Calculated properties

Ge1 Li2 N2 O2 Sn1 (Pc) by GGA-PBEsol → ρ_calc 4.600 g/cm^3, average nearest-neighbor distance 1.866 Å, lattice parameter a 5.175 Å, length of lattice vector b 6.624 Å, c 5.587 Å, angle between the a and c axes of the conventional cell 90.08 degrees
C1 Hf1 N1 Nb1 (R3m), neutral N vacancy, 28-atom cell, from the pure elements by r2SCAN+SOC (remark: doubtful: it includes the strain energy of another functional's geometry) → formation energy E_f 2.54 eV
lead selenide PbSe (Cmcm), atomically thin sheet, 1 layer by LDA → calculated min. direct gap 1.160 eV [experiment: bulk PbSe (rocksalt, Fm-3m): smallest direct gap 0.29 eV (300 K)]
ordered Sc0.5In0.5N (P2/m), neutral N vacancy (site 4 of 4), 24-atom cell by GGA-PBEsol → mean outward displacement of first-shell atoms from the defect site -0.014 Å, displacement d_max of the most displaced host atom 0.136 Å
CaAg3 intermetallic (Pm-3m) by PET-OMat-S (machine-learned potential) → average volume per atom 21.4 Å³ per atom
sodium bismuth oxide NaBiO2 (C2/c), (001)-oriented surface, 9.6 Å film by GGA-PBE → E_surf 0.33 J/m²
Mg3CdO4 (Pm-3m) by PBE+D3(BJ) (remark: doubtful: it includes the strain energy of another functional's geometry) → formation energy from the elements -2.25 eV/atom
α-MoSi2, (110)-oriented surface, 11.3 Å film by LDA (remark: doubtful: it includes the strain energy of another functional's geometry) → E_surf 2.51 J/m²
Ge1 Si1 W1 (I4mm) by r²SCAN → density of states within about 0.2 eV of the Fermi energy 0.122 states/eV per atom
ZrSnTe4 (P2/m), neutral Sn-on-Te antisite (next to 2 Sn and 1 Zr), 24-atom cell by r²SCAN → density of states within about 0.4 eV of the Fermi energy 0.351 states/eV per atom
Li4C2PN3 (Amm2), (110) surface, 6.0 Å film by HSE06@PBE → calculated min. direct gap 3.752 eV
2H-SiC (P63mc), (11-20)-oriented surface, 6.2 Å film, hydrogen-capped by LDA → conduction band minimum below the vacuum level 2.14 eV
ordered KCl0.5Br0.5 (R-3m), Cl-site S, 1 in 7 by r²SCAN → total spin moment per cell 0.999 μB, maximum atom-resolved spin moment 0.517 μB
hafnium zirconium nitride HfZr2N3 (P-3m1), N-site C (site 4 of 4), 1 in 18 by GGA-PBE → lattice parameter a 3.182 Å, c 16.46 Å, average nearest-neighbor distance at the 6-coordinate dopant site 2.292 Å, ΔV_atom/V_atom 0.410 %
ordered W0.5Mo0.5 (Imma), (010)-oriented surface, 8.9 Å film by CHGNet 0.3.0 (machine-learned potential) → E_surf 2.03 J/m²
titanium tin selenide TiSnSe4 (Imma), (110)-oriented surface, 5.2 Å film by GGA-PBEsol → average nearest-neighbor distance 2.483 Å, film thickness (nucleus to nucleus) 3.575 Å, shortest nearest-neighbor distance 2.388 Å
Ga1 In1 Se1 Te1 (P3m1) by LDA (remark: doubtful: the gap is so narrow that the bands may be inverted) → electron effective mass 0.06 m0
Ag (Cmcm) by PET-OMat-S (machine-learned potential) → average volume per atom 17.9 Å³ per atom [experiment: Ag (Fm-3m): volume 16.87 Å³/atom (diffraction)]
Hf2Zr2C3N (R-3m), (11-20) surface, 6.5 Å film by GGA-PBEsol → average nearest-neighbor distance 2.136 Å, film thickness (nucleus to nucleus) 4.738 Å, shortest nearest-neighbor distance 2.100 Å
ordered Sn0.125Si0.375Ge0.5 (R3m), neutral Ge vacancy (site 1 of 4), 32-atom cell by GGA-PBEsol → mean outward displacement of first-shell atoms from the defect site -0.594 Å, displacement d_max of the most displaced host atom 1.918 Å
Ge1 N4 Si2 (P21/m), (010)-oriented surface, 5.9 Å film by HSE06@PBE → calculated energy gap 2.96 eV
TaNbN2 (Pmma), neutral N interstitial, 32-atom cell by r²SCAN → density of states within about 0.4 eV of the Fermi energy 0.217 states/eV per atom
FeCoNi intermetallic (I4mm), (100)-oriented surface, 4.9 Å film by LDA (remark: doubtful: it includes the strain energy of another functional's geometry) → E_surf 3.41 J/m²
Pt3Pd2 intermetallic (C2/m), (100)-oriented surface, 8.0 Å film by PET-OMAD-S (machine-learned potential) → E_surf 1.74 J/m²